{"compound": "GaGeSe", "space_group": "No. 166", "system": "neutral Ga-on-Ge antisite, 24-atom simulation cell", "method": "PBEsol+D3(BJ)", "computed HOMO-LUMO gap [eV]": 0.000}
{"compound": "In6ReO12 (indium rhenium oxide)", "space_group": "No. 148", "system": "neutral O vacancy (4-fold site), 38-atom simulation cell", "method": "HSE", "computed HOMO-LUMO gap [eV]": 1.579, "total spin magnetic moment of the cell [μ_B]": 2, "maximum local spin moment [μ_B]": 0.852}
{"compound": "CuMoO4-III", "space_group": "P-1", "system": "Re substituting for Cu, 1 in 4", "method": "WC", "remark": "not the ground state", "computed HOMO-LUMO gap [eV]": 0.000}
{"compound": "Ga7NP2As4", "space_group": "P1", "system": "neutral Ga vacancy (site 3 of 7), 28-atom cell", "method": "r2SCAN+D3(BJ)-ATM", "computed HOMO-LUMO gap [eV]": 0.000}
{"compound": "MgCd2Se2Te", "space_group": "P3m1", "method": "DFT-LDA", "computed HOMO-LUMO gap [eV]": 0.196}
{"compound": "Zn3N2", "space_group": "Ia-3", "system": "S substituting for N (site 2 of 2), 1 in 16", "method": "GGA-PBEsol", "computed HOMO-LUMO gap [eV]": 0.000}
{"compound": "Ba2CdAsBi", "space_group": "No. 36", "system": "C at the As position, substituted fraction x = 1/6", "method": "DFT-LDA", "computed HOMO-LUMO gap [eV]": 0.000}
{"compound": "Ge4SeTe3", "space_group": "No. 26", "system": "Sb at the Ge position (next to 1 Se), 12.5% Sb doping", "method": "HSE", "computed HOMO-LUMO gap [eV]": 0.000}
{"compound": "In18Ga6SbSe23", "space_group": "No. 157", "method": "rVV10", "computed HOMO-LUMO gap [eV]": 0.000}
{"compound": "kesterite Cu2ZnGeS4", "space_group": "I-4", "system": "Ir substituting for Zn, 1 in 4", "method": "GGA-PBEsol", "computed HOMO-LUMO gap [eV]": 0.000}
{"compound": "Cs2AgNbSe4 (cesium silver niobium selenide)", "space_group": "No. 15", "system": "I at the Se position, substituted fraction x = 1/16", "method": "DD-r2SCANH", "computed HOMO-LUMO gap [eV]": 2.176, "total spin magnetic moment of the cell [μ_B]": 1, "maximum local spin moment [μ_B]": 0.752}
{"compound": "triclinic CuWO4", "space_group": "P-1", "measured": "ordered moment 0.67 μB (triclinic cuproscheelite, for Cu)", "method": "HSEsol", "remark": "not the ground state", "computed HOMO-LUMO gap [eV]": 2.758, "maximum local spin moment [μ_B]": 0.773}
{"compound": "Bi8Te3 (bismuth telluride)", "space_group": "No. 12", "method": "DFT-LDA", "computed HOMO-LUMO gap [eV]": 0.000}
{"compound": "Ag2Te2Se", "space_group": "No. 2", "system": "neutral Te vacancy (3-fold site), 30-atom simulation cell", "method": "TM", "computed HOMO-LUMO gap [eV]": 0.000}
{"compound": "juangodoyite Na2CuC2O6", "system": "Li at the Na position, substituted fraction x = 1/8", "method": "DSH", "computed HOMO-LUMO gap [eV]": 8.104, "total spin magnetic moment of the cell [μ_B]": 4, "maximum local spin moment [μ_B]": 0.877}
{"compound": "Sc7NiI12 (scandium nickel iodide)", "space_group": "No. 148", "method": "B1WC", "computed HOMO-LUMO gap [eV]": 1.086, "maximum local spin moment [μ_B]": 0.589}